1. Bi₂CuO₄ (space group No. 130): r²SCAN largest atomic magnetic moment 0.62 μB, net magnetization 0.00 T, energy gain of the FM state over the most stable alternative spin configuration -11 meV per magnetic atom; vs experimental value: ordered moment = 0.85 μB (for Cu, by neutron diffraction)
2. Ti10CoAs5 (space group I422): r²SCAN largest atomic magnetic moment 1.19 μB, net magnetization 0.00 T, absolute spin polarisation at the Fermi level 0.00 %, energy gain of the FM state over the most stable alternative spin configuration -5 meV per magnetic atom
3. ScI3 (space group R-3): the RPA on formation and cohesion (on r2SCAN's orbitals) energy of formation from the elements within the RPA -1.44 eV/atom, cohesive energy in the random-phase approximation 3.31 eV/atom; vs experimental value: formation enthalpy = -531.7 kJ/mol (298 K), cohesive energy = 3.23 eV per atom (heats of formation)
4. PdSn₂Yb (space group No. 63): r²SCAN ρ 9.46 g/cc, E_hull (compound itself excluded from the hull) -2 meV per atom, energy of cohesion 3.86 eV/atom, DOS(E_F) 0.49 per eV per atom
5. ScV2O6 (space group Cm): r2SCAN+U incompressibility 47 GPa
6. β-N₄Si₃: HSE volume per atom 10.4 Å^3/atom; vs experimental value: volume = 10.42 Å³/atom (diffraction)
7. Hf3SiC (space group Cmcm), (010) surface: r²SCAN electron work function 4.82 eV
8. F₂H₃MnO₈P₂Rb₂ (space group No. 4): r2SCAN+U ρ 3.34 g/cc, E_hull (compound itself excluded from the hull) -9 meV per atom
9. B₂Li₂Se₅ (space group No. 63): HSE06+D3 magnetic moment per atom 0.00 Bohr magnetons per atom
10. rock-salt BaTe (space group Fm-3m): diffusion Monte Carlo on cohesion (with LDA's fixed nodes) atomisation energy per atom calculated with diffusion QMC 4.30 eV/atom; vs experimental value: cohesive energy = 707 kJ/mol (heats of formation)
11. Li₄Ni₃O₁₆Sb₂Sn₃ (space group No. 8): r2SCAN+U incompressibility 134 GPa
12. Li₉O₁₆Si₂V₅ (space group No. 2), double counting: following, bands: r2scan, kelvin: 1200: r2SCAN+DMFT at 1200 K share of the density of states projected onto magnetic ions at the poorer gap edge in dynamical mean-field theory (0 if there is no gap or a wide band sets it) 89 %
13. Ca₂Cu₆P₅ (space group No. 139): r²SCAN volume per atom 14.9 Å^3/atom
14. zinc-blende GaAs (space group F-43m): r²SCAN r2SCAN-calculated ε_inf 11.64; vs experimental value: electronic permittivity = 10.6 (zincblende, 300 K)
15. LaCoGe2 (space group Cmcm): PBEsol+DMFT at 600 K with a fixed double counting share of the density of states projected onto magnetic ions at the poorer gap edge in dynamical mean-field theory (0 if there is no gap or a wide band sets it) 0.00 %
16. GaMnV₂ (space group No. 71), non-spin-polarized: r²SCAN theoretical energy gap 0.00 eV
17. double perovskite Ba2ScNbO6 (space group Fm-3m), (211) surface: r²SCAN surface energy 1.38 J/m2
18. SbI (space group C2/m): diffusion Monte Carlo on cohesion (with LDA's fixed nodes) atomisation energy per atom calculated with diffusion QMC 2.152 eV/atom
19. CuInSe₂ (space group No. 33), non-spin-polarized: r²SCAN volume per atom 24.6 Å^3/atom; vs experimental value: CuInSe2 (I-42d): volume = 24.24 Å³/atom (diffraction)
20. In₈Mg (space group No. 139): the RPA on formation and cohesion (on r2SCAN's orbitals) (remark: from fcc In) energy of formation from the elements within the RPA -0.01 eV/atom
21. Nb₇O₂₁Sr₆ (space group No. 148): r²SCAN formation energy -3.12 eV/atom
22. FeCo7 (space group Fm-3m): r²SCAN incompressibility 205 GPa
23. gamma-Ca₂O₄Si(011) slab: r²SCAN surface energy 1.22 J/m2
24. BaGeNi (space group No. 62): r²SCAN G 22 GPa, tensile modulus 57 GPa
25. Al₂B₂BaO₇ (space group No. 155), compare: mixture: BEEF-vdW against the same mixture relaxed again ΔE vs. competing-phase mixture (BEEF-vdW) -11 meV per atom
26. ClCrTe (space group No. 156): HSE theoretical minimum direct band gap 2.52 eV
27. NiBe4Zn (space group F-43m): r²SCAN formation energy -0.23 eV/atom
28. CaMg₂P₂(011̄2) slab (space group No. 164): r2SCAN+rVV10 surface energy 1.01 J/m2
29. A15 HgTi₃: r²SCAN magnetic moment per atom 0.00 Bohr magnetons per atom
30. CaHoO₆V₂ (space group No. 7): HSE (remark: 4f moments left out) magnetic moment per atom 0.00 Bohr magnetons per atom
31. Se₂Zn (space group No. 113): HSE theoretical energy gap 2.12 eV
32. half-Heusler LiPZn: r²SCAN volume per atom 15.2 Å^3/atom; vs experimental value: volume = 16.08 Å³/atom (diffraction)